Calculated properties

Ba2V2Se2OF2 (space group I4/mmm), [100] axis strained uniaxially by +1.5% | r²SCAN+D3(BJ) (remark: not the ground state) | largest spin moment on one atom 2.372 μB | energy relative to the unstrained cell 1.656 meV/atom | uniaxial stress, positive in tension 1.845 GPa
LiNbO3-type TiFeO3 | PBEsol+SOC | magnetic moment 0.00 μB per atom
CdHgZn3S3Te2 (space group Cm) | HSE | formation energy -0.65 eV per atom
Fe5NiGa2 (space group I4/mmm), -1% biaxial strain in the (100) plane | CHGNet 0.3.0 (machine-learned potential) | energy relative to the unstrained cell 1.480 meV/atom | mean in-plane stress, positive in tension -2.092 GPa
Sr4ZnS5 (space group I4/mmm) | r²SCAN | volume 25.7 Å³ per atom
FrCsAt2 (space group P4/mmm), (001) biaxial strain, ε = -1.6% | r²SCAN+rVV10+SOC | energy relative to the unstrained cell 2.128 meV/atom | mean in-plane stress, positive in tension -0.421 GPa
MgBe5S2Te4 (space group P3m1), [0001] axis strained uniaxially by -3% | GGA-PBEsol | energy relative to the unstrained cell 7.673 meV/atom | uniaxial stress, positive in tension -3.922 GPa
Al3GaN2As2 (space group Cmm2) | r²SCAN | formation energy -0.60 eV per atom
InGaAlVAs4 (space group Pm) | LMBJ | largest spin moment on one atom 1.730 μB
HfTi2Au2NiAl3 (space group Amm2) | GGA-PBEsol | volume 16.1 Å³ per atom
ordered Mg0.5Zn0.5O (space group P63mc) | PET-MAD-S 1.6 (machine-learned potential) | volume 11.8 Å³ per atom
SrBaO4 (space group C2/m) | r²SCAN+D3(BJ)-ATM | electron effective mass 0.58 electron masses
HgZn3S2Se2 (space group Pm) | HSE | lowest optical phonon at the zone centre (negative if imaginary) 34.59 cm⁻¹
InGaAl2P4 (space group P3m1) | HSE | calculated smallest direct gap 1.970 eV
MoCuZn (space group P4mm) | HSE | volume 13.8 Å³ per atom
AgNa2LaI6 (space group R3) | DD-RSH-CAM | calculated band gap 4.71 eV
zinc blende Si0.5Ge0.5, [001] axis strained uniaxially by +1.2% | DFT-LDA | calculated band gap 0.36 eV; vs observed: Si0.5Ge0.5 (alloy, amorphous): optical gap = 1.43 eV (film, hydrogenated a-Si,Ge:H, about 50 at.% Ge, magnetron sputtered, Tauc plot)
Hg4ZnSTe4 (space group Cm) | r²SCAN | mean distance from Hg to its 4 nearest neighbours 2.793 Å
ordered SnSe1.25S0.75 (space group Cm) | rev-vdW-DF2 | energy of mixing from SnS2 and SnSe2 in the Fd-3m structure 4.319 meV/atom
Ir2Rh2Cu (space group Cm) | DFT-LDA | density of states within about 0.2 eV of the Fermi level 0.946 states/eV per atom
HfMnAu4 (space group P4/mmm), under 8 GPa pressure | GGA-PBEsol (remark: without LO-TO splitting) | highest zone-center phonon 207 cm⁻¹
ZrVC (space group I-42d) | PET-MAD-S 1.6 (machine-learned potential) (remark: without LO-TO splitting) | highest zone-center phonon 675 cm⁻¹
CoCu2Al (space group Pmmm) | DFT-LDA | density of states within about 0.2 eV of the Fermi level 0.499 states/eV per atom | mean Fermi velocity 3.483 10⁵ m/s
CaIrO3-type magnesium metagermanate, +1% biaxial strain in (100), no Poisson relaxation | GGA-PBEsol (remark: without LO-TO splitting) | highest zone-center phonon 701 cm⁻¹; vs observed: unstrained MgGeO3 (R-3): highest zone-centre phonon = 722 cm⁻¹ (powder, Raman and infrared spectroscopy)
FeCu4In (space group F-43m) | PET-OMat-S (machine-learned potential) (remark: not the ground state) | longitudinal speed of sound in a polycrystal 4.267 km/s | transverse speed of sound in a polycrystal 1.996 km/s | elastic Debye temperature 279.6 K
MgNi2Cu3 (space group P6/mmm) | PET-OMat-S (machine-learned potential) (remark: without LO-TO splitting) | highest zone-center phonon 350 cm⁻¹
full-Heusler MnCo2Sn, [110] axis strained uniaxially by -3% | r²SCAN (remark: without LO-TO splitting) | highest zone-center phonon 268 cm⁻¹
BaSrIr2Ge6 (space group Amm2) | PET-OMAD-S (machine-learned potential) | transverse speed of sound in a polycrystal 1.981 km/s | elastic Debye temperature 242.3 K
In3AsN2 (space group Cmc21) | GGA-PBEsol | highest zone-centre vibration of the computed cell 523.4 cm⁻¹ | energy of mixing from InN and InAs in the P63mc structure 70.72 meV/atom
Al3N2As (space group Cm) | GGA-PBEsol | transverse speed of sound in a polycrystal 4.133 km/s | elastic Debye temperature 571.0 K
HfZr2TiO8 (space group I-42m), (001) biaxial strain, ε = +2% | GW (G0W0 from r²SCAN) | calculated band gap 5.35 eV
BaSrCdB2O6 (space group Cm) | r²SCAN | electron effective mass 0.46 electron masses